First-principles data

HSE06 gives Br substituting for Cl in a sheet of TlOCl (1 in 8) a calculated width of the largest electronic gap close to EF of 2.233 eV and a calculated energy of the lowest unoccupied state relative to the highest occupied state of 2.233 eV.
HSE06 gives Sb on the Ga site in zinc-blende gallium arsenide (Sb doping level: 3.7%) (remark: doubtful) a calculated width of the largest electronic gap close to EF of 0.526 eV. Experimentally, undoped GaAs (zincblende, F-43m) has a band gap of 1.43 eV.
PBEsol predicts that a neutral O vacancy (4-fold site) in Bi2InO4F [C2/m] (24-atom cell) has a calculated width of the largest electronic gap close to EF of 1.063 eV and a calculated energy of the lowest unoccupied state relative to the highest occupied state of 1.063 eV.
r2SCAN+D3(BJ) predicts that As on the S site (site 4 of 6) in Sn2S3Se [No. 156] (substitution level 1/18) has a calculated width of the largest electronic gap close to EF of 0.290 eV and a calculated energy of the lowest unoccupied state relative to the highest occupied state of 0.290 eV.
DSH gives Al substituting for Ga in GaS [R-3m] (25% Al) a calculated width of the largest electronic gap close to EF of 2.765 eV and a calculated energy of the lowest unoccupied state relative to the highest occupied state of 2.765 eV. In experiments on GaS (3-layer polytype, R-3m), the band gap is 2.55 eV (film, room-temperature photoluminescence).
HISS predicts that Se on the I site in Sr2H2BrI [No. 99] (substitution level 1/8) has a calculated width of the largest electronic gap close to EF of 2.894 eV, a calculated energy of the lowest unoccupied state relative to the highest occupied state of 2.156 eV, a total magnetization of the cell of 1 Bohr magnetons and a largest local magnetic moment (spin contribution) of 0.732 Bohr magnetons.
HSE06 predicts that N substituting for O (site 5 of 6) in Sr4Hf3TiO12 [P-1] (1 in 24) (remark: doubtful) has a calculated width of the largest electronic gap close to EF of 2.319 eV.
HSE06 predicts that P on the Si site (site 1 of 4) in Ge2Si [No. 25] (substitution level 1/16) has a calculated width of the largest electronic gap close to EF of 0.629 eV and a calculated energy of the lowest unoccupied state relative to the highest occupied state of 0.000 eV.